First-principles data

GGA-PBE predicts that the (100) surface of TiCoSi (Pnma) (12.2 Å film) has a surface energy σ of 2.66 J m-2.
PET-OMAD-S+D3(BJ) (machine-learned potential) predicts that In4AlP3As2 (#160) has a cell volume per atom of 24.7 Å^3/atom.
GGA-PBE gives a neutral Zn vacancy in wurtzite ZnS (P63mc) (under -0.5% of biaxial strain in the (0001) plane, 36-atom cell, Zn-rich) an E_form of 4.02 eV.
GGA-PBE gives PdPb2 (#140) an electronic DOS in a window of about ±0.4 eV centered on the Fermi energy of 0.456 states/eV per atom.
GGA-PBEsol predicts that a Co_{Au} center in Ni7Au (#225) (1 in 4) has a lattice parameter along the a axis of 7.072 Å, an average distance from the dopant site to its 12 nearest neighbors of 2.431 Å and an atomic volume change ΔΩ/Ω_0 of -2.027 %.
GGA-PBE predicts that a (001)-oriented surface of austenite (Fe) (3.5 Å film) (remark: not the ground state) has an electron work function of 4.68 eV. Measurements on Fe (γ, Fm-3m) find a work function of 4.68 eV (photoelectric).
GGA-PBEsol gives a Cl_{B} center in AlB2-type HfB2 (#191) (1 in 16) an electronic DOS in a window of about ±0.4 eV centered on the Fermi energy of 0.261 states/eV per atom.
GGA-PBE gives Na2SeO4 (Fddd) a low-frequency dielectric constant of 6.5.
r²SCAN gives InGa2P2As (Cm) a shortest interatomic distance of 2.359 Å.
r²SCAN predicts that a neutral W vacancy (site 2 of 3) in W3MoO12 (P4) (32-atom cell) has a highest spin moment of any atom of 1.373 μ_B.
HSE06@PBE predicts that baddeleyite-type HfO2(010) surface (10.3 Å film) has a computed E_g^dir of 3.284 eV. As measured, bulk HfO2 (monoclinic, P21/c) has a smallest direct gap of 5.61 eV (powder, 300 K, diffuse reflectance).
GGA-PBEsol gives La2Pd2Cd(101) surface (#127) (5.3 Å film) a surface energy σ of 1.12 J m-2.
HSE06@PBE gives ilmenite-type MgSnO3(0001) surface (#148) (14.1 Å film) a computed band gap of 4.59 eV. In the lab, MgSnO3 (phase not stated) shows an optical gap of 3.38 eV (film, direct allowed, spray-deposited from 1:1 Mg:Sn solution, annealed at 500 C, Tauc plot).
TPSS gives a W_{V} center in V2NbC3 (#164) (25% W) an electronic DOS in a window of about ±0.4 eV centered on the Fermi energy of 0.486 states/eV per atom.
GGA-PBE gives a neutral Va_{Pb} center (next to 5 S and 1 Se) in Pb2Sn2S3Se (#1) (32-atom cell, from the pure elements) (remark: doubtful: it includes the strain energy of another functional's geometry) an E_form of 1.03 eV.
r2SCAN+rVV10 gives a Cd_{Ir} center in LaIrGe (#109) (1 in 10) (remark: doubtful: it includes the strain energy of another functional's geometry) an energy of substitution of 0.98 eV.
r²SCAN gives a neutral Li_{i} center in monoclinic ZrO2 (#14) (24-atom cell, Zr-rich) an E_form of 1.03 eV.
DFT-LDA gives the (110) surface of MoSi2-type Au2Al (I4/mmm) (7.0 Å film) an electron work function of 5.11 eV.
GGA-PBE predicts that a neutral Va_{Au} center in CsCl-type MgAu (32-atom cell) has an electronic DOS in a window of about ±0.4 eV centered on the Fermi energy of 0.292 states/eV per atom.
HSE06@PBE gives the (001) surface of bridgmanite (MgSiO3) (Pnma) (4.8 Å film) an electron affinity of 2.19 eV.
HSE06@PBE predicts that NaAgF2 (Pm) has a computed max. energy gap near E_F of 2.492 eV and a computed energy gap between occupied and unoccupied states of 2.492 eV.
GGA-PBE gives SnGe4STe4(11-20) surface (#160) (4.2 Å film) a surface energy σ of 0.16 J m-2.
SevenNet-l3i5 (machine-learned potential) gives a neutral Va_{Hf} center (site 1 of 4) in Hf2CN (#10) (24-atom cell, from the pure elements) an E_form of 5.10 eV.
r2SCAN+rVV10 predicts that the (100) surface of Li3PS4 (I-42m) (13.9 Å film) has an ionization energy of 5.99 eV.